Computed values

Task: estimate the DFT-r2SCAN result for CdO (space group Fm-3m).
Answer: cell volume per atom 13.0 Å³/atom
Experimentally, it has a volume of 12.94 Å³/atom (diffraction).

Q: What does r²SCAN+D4 give for trigonal Mo2FeRbO8 (space group P-3m1)?
A: The cell volume per atom is 17.2 Å³/atom.

Q: What does PBE+D3 give for tetragonal In5CoCe (space group P4/mmm)?
A: The cell volume per atom is 22.4 Å³/atom.
When it is measured, the volume is 22.80 Å³/atom (diffraction).

Q: What does DFT-PBE give for orthorhombic Hg3Cs2S4 (space group Ibam)?
A: The cell volume per atom is 31.4 Å³/atom.
As measured, it has a volume of 29.19 Å³/atom (293 K, diffraction).

Q: What does DFT-PBE give for BeI2 (space group I41/acd) (remark: it relaxed far from the starting structure)?
A: The cell volume per atom is 38.8 Å³/atom.
Measurements on BeI2 (I41/acd) find a volume of 33.01 Å³/atom (diffraction).

Task: estimate the HSEsol result for orthorhombic VAgRb2S4 (space group Fddd).
Answer: cell volume per atom 27.7 Å³/atom
In experiments on it, the volume is 28.16 Å³/atom (diffraction).

Q: What does HSE06+D3 give for NdAlGe (space group I41md)?
A: The cell volume per atom is 21.1 Å³/atom.

Q: What does revTPSS give for tetragonal Ni2YB2C (space group I4/mmm)?
A: The cell volume per atom is 10.6 Å³/atom.

Q: What does HSE06+D3 give for orthorhombic NbAgO3 (space group Pbcm)?
A: The cell volume per atom is 11.9 Å³/atom.
Experimentally, NbAgO3 (Pbcm) has a volume of 12.15 Å³/atom (292 K, diffraction).

Q: What does PBE0 give for B2 PdAl (space group Pm-3m)?
A: The cell volume per atom is 14.2 Å³/atom.

Task: estimate the DFT-HSE06 result for CaMg2Bi2 (space group P-3m1).
Answer: cell volume per atom 30.2 Å³/atom
When CaMg2Bi2 (P-3m1) is measured, the volume is 29.76 Å³/atom (diffraction).

Q: What does DFT-PBEsol give for L21 FeCo2Si?
A: The cell volume per atom is 10.7 Å³/atom.

Task: estimate the DFT-PBE result for ilmenite-type TiNiO3.
Answer: cell volume per atom 10.2 Å³/atom
In experiments on it, the volume is 10.08 Å³/atom (diffraction).

Task: estimate the DFT-PBE result for brannerite-type MgV2O6 (space group C2/m) (remark: it relaxed far from the starting structure).
Answer: cell volume per atom 13.7 Å³/atom
In the lab, it shows a volume of 11.28 Å³/atom (diffraction).

Task: estimate the vdW-DF-cx result for orthorhombic CdHgSBr (space group Cmmm).
Answer: cell volume per atom 26.5 Å³/atom

Q: What does revPBE give for cubic Cr2FeO4 (space group Fd-3m)?
A: The cell volume per atom is 10.8 Å³/atom.
Experimentally, it has a volume of 10.50 Å³/atom (diffraction).

Task: estimate the DFT-PBE result for monoclinic CeTl2P2S7 (space group P21/c).
Answer: cell volume per atom 28.1 Å³/atom
In the lab, it shows a volume of 25.06 Å³/atom (175 K, diffraction).

Q: What does r²SCAN0 give for sigma-AlTa2 (space group P42/mnm)?
A: The cell volume per atom is 16.9 Å³/atom.

Task: estimate the PBE0 result for spinel Cr2ZnSe4.
Answer: cell volume per atom 20.9 Å³/atom

Q: What does BLYP give for hexagonal Bi2Ge3O9 (space group P63/m)?
A: The cell volume per atom is 16.7 Å³/atom.
As measured, it has a volume of 14.86 Å³/atom (diffraction).

Task: estimate the OFR2 result for MnNi (space group P4/mmm).
Answer: cell volume per atom 11.3 Å³/atom
Measurements on MnNi (P4/mmm) find a volume of 11.89 Å³/atom (diffraction).

Q: What does r²SCAN+D3 give for cubic elpasolite MnKCs2F6?
A: The cell volume per atom is 18.2 Å³/atom.

Q: What does DFT-HSE06 give for InAgCs2Cl6 double perovskite (space group Fm-3m)?
A: The cell volume per atom is 29.9 Å³/atom.
Experiment gives it a volume of 28.68 Å³/atom (213 K, diffraction).

Q: What does rVV10 give for CsSbS2 (space group P21/c)?
A: The cell volume per atom is 32.9 Å³/atom.
Experimentally, it has a volume of 32.64 Å³/atom (diffraction).

Task: estimate the vdW-DF2 result for cubic PbF2.
Answer: cell volume per atom 18.7 Å³/atom
In experiments on it, the volume is 18.02 Å³/atom (diffraction).

Task: estimate the LAK result for monoclinic Ti2La2O7 (space group P21).
Answer: cell volume per atom 13.1 Å³/atom
When it is measured, the volume is 12.65 Å³/atom (diffraction).

Q: What does rVV10 give for chalcopyrite GaCuS2?
A: The cell volume per atom is 19.5 Å³/atom.
In the lab, it shows a volume of 18.75 Å³/atom (diffraction).

Task: estimate the revPBE result for monoclinic IrNa2O3 (space group C2/m).
Answer: cell volume per atom 12.1 Å³/atom

Q: What does PBE0 give for CaFe4Sb12 (space group Im-3)?
A: The cell volume per atom is 23.2 Å³/atom.

Q: What does r²SCAN+rVV10 give for orthorhombic HgCs2Cl4 (space group Pnma)?
A: The cell volume per atom is 34.4 Å³/atom.
Measurements on HgCs2Cl4 (Pnma) find a volume of 35.76 Å³/atom (295 K, diffraction).

Q: What does DFT-r2SCAN give for orthorhombic CsScSe2O6 (space group Pnma)?
A: The cell volume per atom is 17.4 Å³/atom.
Experiment gives CsScSe2O6 (Pnma) a volume of 17.12 Å³/atom (298 K, diffraction).

Q: What does HSE06+D3 give for monoclinic Ta2K3AsSe11 (space group Cc)?
A: The cell volume per atom is 25.9 Å³/atom.
Experiment gives it a volume of 27.78 Å³/atom (diffraction).